Simulation summary

PBEsol run on TiVGe2Si2 in F222 finished: cell length a = 4.767 angstrom, b lattice parameter = 8.232 angstrom, unit-cell edge length c = 8.534 angstrom, ρ_calc = 5.955 g/cc, avg. NN distance rNN = 2.533 angstrom, mean separation ⟨d⟩ between vanadium and its 10 closest neighbors = 2.667 angstrom
PBEsol run on Ag2AuSn in P3m1, Cd substituting for Ag (next to 9 Ag and 3 Sn), 25% Cd finished: cell length a = 3.043 angstrom, unit-cell edge length c = 9.713 angstrom, average distance from the impurity site to the 12 nearest atoms = 3.113 angstrom, change in cell volume per atom = 3.495 %
PBEsol run on NaGa4 in I4/mmm finished: cell length a = 4.215 angstrom [observed: a = 4.23, c = 11.272 Å (diffraction)]
PBEsol run on BiSi₂NbO₈ in I4̄m2, no. 119, F_O (2-fold site), 1 in 24 finished: cell length a = 6.870 angstrom, unit-cell edge length c = 5.972 angstrom, mean distance between the dopant and the closest atom = 1.674 angstrom, change in cell volume per atom = 1.792 %
PBEsol run on ordered Ga₀.₅Al₀.₅Sb in R3m, no. 160, Zn_Al, under +2.4% of biaxial strain in the (0001) plane ({111} on the underlying cubic axes), 1 in 7 finished: cell length a = 4.448 angstrom, unit-cell edge length c = 20.85 angstrom, average distance from the impurity site to the 4 nearest atoms = 2.636 angstrom, change in cell volume per atom = -0.693 %
PBEsol run on nickel(II) selenide in R3m, no. 160 finished: cell length a = 9.836 angstrom, unit-cell edge length c = 3.292 angstrom [observed: a = 10.005, c = 3.351 Å (millerite type, below room temperature, hexagonal cell, X-ray diffraction)]
PBEsol run on cadmium(II) oxide, slab cut parallel to the (001) plane, about 12 Å thick finished: cell length a = 3.328 angstrom, avg. NN distance rNN = 2.343 angstrom, thickness d from the bottommost to the topmost atom = 9.407 angstrom
r2SCAN run on ZrPtSe₂Te₂, ultrathin sheet finished: cell length a = 3.867 angstrom, b lattice parameter = 6.469 angstrom, avg. NN distance rNN = 2.620 angstrom, thickness d from the bottommost to the topmost atom = 3.418 angstrom, mean separation ⟨d⟩ between zirconium and its 8 closest neighbors = 2.910 angstrom
PBE run on tantalum monoarsenide in I4₁md, no. 109 finished: cell length a = 3.460 angstrom, unit-cell edge length c = 11.80 angstrom [observed: a = 3.435, c = 11.641 Å (body-centred tetragonal NbAs type, literature crystal structure determination)]
r2SCAN run on ordered Cs₀.₅Li₁.₅S in P3̄m1, no. 164, P_S, 1 in 12 (remark: doubtful) finished: cell length a = 5.889 angstrom, unit-cell edge length c = 6.541 angstrom, change in cell volume per atom = 1.593 %
PBEsol run on Ga₂AlAsSb₂ in P3m1, no. 156, Ge_Sb (next to 3 Al and 1 Ga), 1 in 8 finished: cell length a = 4.203 angstrom, unit-cell edge length c = 10.34 angstrom, average distance from the impurity site to the 4 nearest atoms = 2.454 angstrom, change in cell volume per atom = -1.926 %
PBE+D3(BJ) run on ordered Zr₀.₅Ti₀.₅Se₂ in P2/m, no. 10, Bi_Zr, under +2.4% of biaxial strain in the (100) plane, 1 in 4 finished: cell length a = 5.837 angstrom, b lattice parameter = 3.700 angstrom, unit-cell edge length c = 6.415 angstrom, average distance from the impurity site to the 6 nearest atoms = 2.860 angstrom, change in cell volume per atom = -0.416 %
r2SCAN run on Zn₃S₂Se in R3m, no. 160, Cl_S (site 2 of 4), 25% Cl finished: cell length a = 3.882 angstrom, unit-cell edge length c = 60.02 angstrom, average distance from the impurity site to the 4 nearest atoms = 2.658 angstrom, change in cell volume per atom = 5.738 %
r2SCAN run on ordered Hf₀.₅Zr₀.₅GeO₄ in I4̄, no. 82 finished: cell length a = 4.863 angstrom, unit-cell edge length c = 10.56 angstrom
PBE+D3(BJ) run on BiSbSTe₂ in R3m, no. 160 finished: cell length a = 4.194 angstrom, unit-cell edge length c = 29.14 angstrom, ρ_calc = 6.936 g/cc, avg. NN distance rNN = 2.964 angstrom, mean interlayer distance = 9.712 angstrom
rev-vdW-DF2 run on NbWSe₃Te in P3m1, no. 156, P_Se (site 3 of 3), under -1% of biaxial strain in the (0001) plane, 1 in 12 finished: cell length a = 3.401 angstrom, unit-cell edge length c = 13.05 angstrom, average distance from the impurity site to the 3 nearest atoms = 2.399 angstrom, change in cell volume per atom = -1.006 %